Simulation summary

## tetragonal SrPbRu2O6 (I-42m), -0.5% biaxial strain in the (001) plane
PBE results
volume: 12.4 Å^3/atom

## trigonal PdNi (P-3m1), -2% biaxial strain in the (0001) plane
MEAM (force field) results
volume: 12.8 Å^3/atom

## Ta2NbVO10 (Pm), at 4.5 GPa
HSE06 results
calculated Eg (direct): 3.075 eV

## zinc-blende aluminium phosphide (F-43m), +1.2% biaxial strain in the (110) plane
SevenNet-l3i5+D3(BJ) (machine-learned potential) results
remark: without LO-TO splitting
highest Γ-point phonon frequency: 402 cm^-1
measured: unstrained AlP (F-43m): zone-centre TO phonon = 13.2 THz, or 440.3 cm⁻¹

## monoclinic aluminium niobate, +1.2% uniaxial strain along [100]
MACE-MPA-0 (machine-learned potential) results
volume: 12.4 Å^3/atom

## orthorhombic Ni3Au2Cd3 (Pmmm), -0.8% biaxial strain in the (001) plane
PBE results
softest optical mode frequency at q = 0 (negative if unstable): 55.65 cm^-1

## GeCO4 (F-43m)
r2SCAN results
calculated density: 2.760 g/cm^3
mean distance to the closest neighbouring atom: 1.425 Å
cell length a: 7.098 Å
⟨dNN⟩ (C site, 4-fold coordination): 1.370 Å

## orthorhombic zirconium oxide (Pca21)
rigid-ion Morse (force field) results
volume: 11.4 Å^3/atom
measured: volume = 11.28 Å³/atom (diffraction)